Calculated properties

IrBi2(010) in P21/c (3.4 Å film) was studied in r²SCAN+SOC, where its vacuum work function equals 4.2 eV.
Within PBEsol, Pt3Au(001) in C2/c (9.1 Å film) is found to have a vacuum work function of 5.7 eV.
Within PBEsol, a (001)-cut slab of In (indium metal) (about 13 Å thick) is found to have a vacuum work function of 4.0 eV.
Within r2SCAN, a freestanding sheet of GaB3N3As in Cm (2 layers) (remark: doubtful) is found to have a vacuum work function of 2.6 eV.
In2CuIrSn2(11-20) in R-3m (4.5 Å film) was studied in LDA, where its vacuum work function equals 4.6 eV.
MnP-type nickel monogermanide(010) (3.4 Å film) was studied in PBEsol, where its vacuum work function equals 4.9 eV.
Pd3CuSn4(10-10) in P-3m1 (3.6 Å film) was studied in optB88-vdW, where its vacuum work function equals 4.4 eV.
A freestanding sheet of TaSnS4 in P2/m (1 layer) was studied in PBE+D3(BJ), where its vacuum work function equals 5.5 eV.
AuCu3-type YSn3(111) in Pm-3m (8.0 Å film) was studied in WC, where its vacuum work function equals 4.1 eV.
A freestanding sheet of InSbTe3 in R3m (3 layers) was studied in optB88-vdW (remark: doubtful), where its vacuum work function equals 4.7 eV.
Within PBE+D3(BJ), a sheet of VS2 in P-3m1 (3 layers) is found to have a vacuum work function of 5.5 eV.
Within LDA, CrB-type nickel monoboride(001) (8.9 Å film) is found to have a vacuum work function of 5.4 eV.
Within r2SCAN, the (10-10) surface of RuAl2 in P-3m1 (9.9 Å film) is found to have a vacuum work function of 4.3 eV.
The (11-20) surface of Cu4Al3 in R-3m (6.7 Å film) was studied in RPBE, where its vacuum work function equals 4.0 eV.
The (11-20) surface of NiCuAl3 in P3m1 (4.1 Å film) was studied in LDA, where its vacuum work function equals 4.7 eV.
Within PBEsol, the (111) surface of δ-TiH2 in Fm-3m (12.8 Å film) is found to have a vacuum work function of 4.3 eV.
The (100) surface of PdSe2 in Pa-3 (9.3 Å film) was studied in r2SCAN, where its vacuum work function equals 5.0 eV. Measurements on PdSe2 (puckered pentagonal layered, Pbca) find a work function of 4.88 eV (film, 20 layers, Kelvin probe force microscopy).
Within PBE, TiMoC(100) in I-4m2 (6.4 Å film) is found to have a vacuum work function of 4.0 eV.
Within PBEsol, the (110) surface of HfWCo in Fmmm (8.5 Å film) is found to have a vacuum work function of 4.3 eV.
The (10-10) surface of delta-Ni2Al3 in P-3m1 (7.0 Å film) was studied in PBE, where its vacuum work function equals 4.5 eV.
The (100) surface of SrCdSi3 in I4mm (7.0 Å film) was studied in r²SCAN+D4, where its vacuum work function equals 3.6 eV.
Within PBE, Heusler VMn2Al(110) in Fm-3m (10.1 Å film) (remark: doubtful) is found to have a vacuum work function of 4.8 eV.
MoAlB MAB phase(001) (4.6 Å film) was studied in vdW-DF, where its vacuum work function equals 4.1 eV.
Pt3Se4Te2(010) in C2/m (5.8 Å film) was studied in LDA, where its vacuum work function equals 5.6 eV.